Computed values

Sc2Pd21P6 (Fm-3m) was studied in DFT-r2SCAN, where its mean atomic volume equals 15 Å³/atom.

As measured, BaCu2GeS4 (P31) has a volume of 21.65 Å³/atom (diffraction). Within HSEsol, trigonal BaCu₂GeS₄ (P3₁21, #152) is found to have a mean atomic volume of 21 Å³/atom.

Within DFT-r2SCAN, tetragonal SmCu₂Si₂ (I4/mmm, #139) is found to have a mean atomic volume of 16 Å³/atom.

Experiment gives Ba2NiMoO6 (Fm-3m) a volume of 13.03 Å³/atom (diffraction). double perovskite Ba₂NiMoO₆ was studied in r2SCAN+U+rVV10, where its mean atomic volume equals 13 Å³/atom.

monoclinic Ba₂(O₂)F₂ (C2/m, #12) was studied in DFT-HSE06, where its mean atomic volume equals 18 Å³/atom.

Ba3IrIn (Pnma) was studied in DFT-r2SCAN, where its mean atomic volume equals 43 Å³/atom.

Within DFT-HSE06, K2HgSnTe4 (I-42m) is found to have a mean atomic volume of 36 Å³/atom.

Within DFT-r2SCAN, orthorhombic ScNiAl₂ (Cmcm, #63) is found to have a mean atomic volume of 16 Å³/atom.

NaZnP (P4/nmm) was studied in DFT-r2SCAN, where its mean atomic volume equals 19 Å³/atom.

Within DFT-r2SCAN, monoclinic PdSi₃₁B₁₆P₁₆ (C2, #5) is found to have a mean atomic volume of 15 Å³/atom.

Within DFT-r2SCAN, orthorhombic Fe₃CoB₄ (Amm2, #38) is found to have a mean atomic volume of 8 Å³/atom.

Within DFT-r2SCAN, orthorhombic MgPt₂Ga₂ (Pmmn, #59) is found to have a mean atomic volume of 17 Å³/atom.

As measured, AlN (P63mc) has a volume of 10.43 Å³/atom (diffraction). Within DFT-r2SCAN, wurtzite AlN (P63mc) (no spin) is found to have a mean atomic volume of 10 Å³/atom.

Within DFT-r2SCAN, HfNbC (P4/nmm) (no spin) is found to have a mean atomic volume of 15 Å³/atom.

Within r2SCAN+rVV10, monoclinic Ba₅SrO₆ (C2/m, #12) is found to have a mean atomic volume of 20 Å³/atom.

tetragonal AgIn₃As₂Te₂ (P4̄m2, #115) was studied in r2SCAN+rVV10, where its mean atomic volume equals 31 Å³/atom.